Formula; Symmetry; System; Functional; Bulk modulus [GPa]; observed
Mg4Ge4Te3SSe4; No. 1; -; PET-OMat-S (machine-learned potential); 40; -
Mg2SnSe4; No. 227; -; MACE-MPA-0 (machine-learned potential); 50; -
AlPd6Te; P4/mmm; on the lattice of ScPd6Te; GGA-PBEsol; 146; -
Zr3CN2; P-3m1; -; PET-OMat-S (machine-learned potential); 225; -
CaCrRh2; No. 123; -; PET-OMat-S (machine-learned potential); 115; -
Rb3NbO8; No. 121; -; MACE-MPA-0 (machine-learned potential); 40; -
PbZn2O3; No. 71; -; HSE; 135; -
BaFeCoP2; F222; -; SevenNet-l3i5 (machine-learned potential); 88; -
Ta5Co4Mo; No. 123; -; GGA-PBEsol; 244; -
ZrGeO4; No. 65; -; GGA-PBEsol; 218; ZrGeO4 (I41/a): bulk modulus = 238 GPa (high-pressure angle-dispersive powder X-ray diffraction)
Zn4O3Se; No. 121; -; GGA-PBEsol; 116; -
rock-salt TiC; No. 225; -; GGA-PBEsol; 267; bulk modulus = 247 GPa (initial value from lattice parameter compression, shock-based marker pressure scale, high-pressure X-ray diffraction)